When cubic perovskite SrFeO3 is calculated with HLE17, the DOS within ~0.2 eV of EF is 0.202 states/eV per atom, the spin polarisation in the vicinity of the Fermi level is 8.53 % and the highest spin moment of any atom is 3.421 μB. In the lab, it shows an ordered moment of 2.96 μB (cubic perovskite, single crystal, for Fe, 2 K, single-crystal neutron diffraction).
We ran HISS on trigonal Ti3AsO2 (P-3m1, No. 164) and found that its DOS within ~0.2 eV of EF is 0.551 states/eV per atom, its elastic modulus C11 is 160.2 GPa, its elastic modulus C12 is 266.8 GPa, its elastic modulus C13 is 171.7 GPa, its elastic modulus C33 is 310.1 GPa and its elastic modulus C44 is 85.36 GPa.
When monoclinic Ir3Se2Te4 (C2/m, No. 12) (-0.75% axial strain in the [100] direction) is calculated with DFT-r2SCAN, the DOS within ~0.2 eV of EF is 0.175 states/eV per atom, the energy relative to the unstrained structure is 0.725 meV/atom and the tension-positive uniaxial stress is -1.353 GPa.
When Sr2TiIrO6 (C2/m) (on the lattice of Sr2HfIrO6) is calculated with AM05, the DOS within ~0.2 eV of EF is 0.461 states/eV per atom.
When orthorhombic Ta6V2Pd (Immm, No. 71) (+0.5% axial strain in the [010] direction) is calculated with DFT-HSE06, the DOS within ~0.2 eV of EF is 0.642 states/eV per atom, the energy relative to the unstrained structure is 0.320 meV/atom and the tension-positive uniaxial stress is 1.118 GPa.
When CaAl2Sb (P4/mmm) is calculated with rev-vdW-DF2, the DOS within ~0.2 eV of EF is 0.475 states/eV per atom.
When Hf6Al2O (P-3m1) is calculated with PBEsol+SOC, the DOS within ~0.2 eV of EF is 0.944 states/eV per atom.
We ran DFT-r2SCAN on orthorhombic RuCoNiCu2Al5 (Amm2, No. 38) (-1.2% axial strain in the [001] direction) and found that its DOS within ~0.2 eV of EF is 0.252 states/eV per atom, its spin polarisation in the vicinity of the Fermi level is 11.12 % and its highest spin moment of any atom is 0.735 μB.
When tetragonal Hf2CrNi (P4/mmm, No. 123) is calculated with vdW-DF-C09, the DOS within ~0.2 eV of EF is 0.977 states/eV per atom, the average Fermi velocity is 3.213 10⁵ m/s, the spin polarisation in the vicinity of the Fermi level is -20.48 % and the highest spin moment of any atom is 1.226 μB.
When orthorhombic FeCoNi2 (Imm2, No. 44) (constrained to the RuCoNi2 lattice) is calculated with MVS, the DOS within ~0.2 eV of EF is 0.887 states/eV per atom, the average Fermi velocity is 3.206 10⁵ m/s, the spin polarisation in the vicinity of the Fermi level is -70.74 % and the highest spin moment of any atom is 2.973 μB.
We ran DFT-r2SCAN on Ag2Au6InSb (C2) and found that its DOS within ~0.2 eV of EF is 0.246 states/eV per atom.
We ran DFT-PBEsol on tetragonal Ti3Ru (P4/mmm, No. 123) and found that its DOS within ~0.2 eV of EF is 1.247 states/eV per atom, its average Fermi velocity is 2.828 10⁵ m/s and its structural energy difference relative to the Immm form is 44.82 meV/atom.
We ran DFT-PBEsol on tetragonal YZr4Mn5 (P4/mmm, No. 123) and found that its DOS within ~0.2 eV of EF is 1.225 states/eV per atom, its spin polarisation in the vicinity of the Fermi level is -64.60 % and its highest spin moment of any atom is 1.642 μB.
We ran OFR2 on tetragonal Zr3W2 (I4/mmm, No. 139) (+0.8% axial strain in the [001] direction) and found that its DOS within ~0.2 eV of EF is 1.480 states/eV per atom, its energy relative to the unstrained structure is 0.200 meV/atom and its tension-positive uniaxial stress is 0.719 GPa.
We ran DFT-PBEsol on rhombohedral In2BiTe (R-3m, No. 166) and found that its DOS within ~0.2 eV of EF is 0.375 states/eV per atom and its average Fermi velocity is 10.07 10⁵ m/s.
We ran DFT-PBEsol on orthorhombic IrNiPd4 (Amm2, No. 38) (+0.75% isotropic strain within the (001) plane) and found that its DOS within ~0.2 eV of EF is 1.873 states/eV per atom, its spin polarisation in the vicinity of the Fermi level is -32.71 %, its highest spin moment of any atom is 0.880 μB, its energy relative to the unstrained structure is 1.614 meV/atom and its avg. in-plane stress (+ = tension) is 2.562 GPa.
When monoclinic TiWAl6 (C2/m, No. 12) (+1% strain along [100], no Poisson relaxation) is calculated with LAK, the DOS within ~0.2 eV of EF is 0.182 states/eV per atom.
When monoclinic Y3CoTe (P21/m, No. 11) is calculated with r2SCAN+rVV10, the DOS within ~0.2 eV of EF is 0.634 states/eV per atom.
When tetragonal SrAg2Si2 (I4/mmm, No. 139) is calculated with DFT (LDA), the DOS within ~0.2 eV of EF is 0.299 states/eV per atom.
When monoclinic W2TaSe6 (Cm, No. 8) (constrained to the W2VSe6 lattice) is calculated with mBEEF, the DOS within ~0.2 eV of EF is 0.388 states/eV per atom.
When Ag2IrI6 (R-3) is calculated with DFT (LDA), the DOS within ~0.2 eV of EF is 0.848 states/eV per atom, the Voigt–Reuss–Hill shear modulus is 11.99 GPa, the isotropic Young's modulus in the Voigt–Reuss–Hill (VRH) scheme is 31.88 GPa, the elastic modulus C11 is 60.34 GPa, the elastic modulus C12 is 29.70 GPa and the elastic modulus C13 is 20.57 GPa.
We ran DFT-HSE06 on RbSiTe2 (I4/mcm) and found that its DOS within ~0.2 eV of EF is 0.244 states/eV per atom.
When L21 TiCu2Al (+1.2% isotropic strain within the (111) plane) is calculated with DFT (LDA), the DOS within ~0.2 eV of EF is 0.445 states/eV per atom and the average Fermi velocity is 4.751 10⁵ m/s.
We ran DFT-r2SCAN on hexagonal FeS (P-6m2, No. 187) (constrained to the TiS lattice) and found that its DOS within ~0.2 eV of EF is 0.549 states/eV per atom, its average Fermi velocity is 2.201 10⁵ m/s, its spin polarisation in the vicinity of the Fermi level is -4.57 % and its highest spin moment of any atom is 3.487 μB. In the lab, unstrained FeS (hexagonal) shows an ordered moment of 4 μB (for Fe, neutron diffraction).
We ran HSE06+D3(BJ) on CdI2-type ZrTe2 (+1.6% strain along [1-100], no Poisson relaxation) and found that its DOS within ~0.2 eV of EF is 0.111 states/eV per atom.
We ran DFT-r2SCAN on monoclinic Rh3Ru5 (P2/m, No. 10) (at 6 GPa) and found that its DOS within ~0.2 eV of EF is 0.926 states/eV per atom.
We ran WC on tetragonal Sr4CaZn (P4/mmm, No. 123) (under biaxial strain of -3.6% in the (001) plane, other dimensions fixed) and found that its DOS within ~0.2 eV of EF is 1.108 states/eV per atom.
We ran rev-vdW-DF2 on tetragonal Rb2TlGaCl6 (P4/mmm, No. 123) and found that its DOS within ~0.2 eV of EF is 0.191 states/eV per atom.
We ran PBEsol+SOC on tetragonal ScRuZn5 (P4/mmm, No. 123) (constrained to the ScRuAl5 lattice) and found that its DOS within ~0.2 eV of EF is 0.679 states/eV per atom.
We ran DFT (LDA) on rhombohedral Mg4RhPd2Ag (R-3m, No. 166) (-1.5% isotropic strain within the (11-20) plane) and found that its DOS within ~0.2 eV of EF is 0.408 states/eV per atom.
We ran DFT-PBEsol on tetragonal Zr5Ni4Al (P4/m, No. 83) (+1.6% strain along [110], no Poisson relaxation) and found that its DOS within ~0.2 eV of EF is 0.709 states/eV per atom, its energy relative to the unstrained structure is 2.422 meV/atom and its tension-positive uniaxial stress is 3.275 GPa.
We ran r2SCAN+D3(BJ) on trigonal WSn2S4Se2 (P3m1, No. 156) (constrained to the WV2S4Se2 lattice) and found that its DOS within ~0.2 eV of EF is 0.128 states/eV per atom.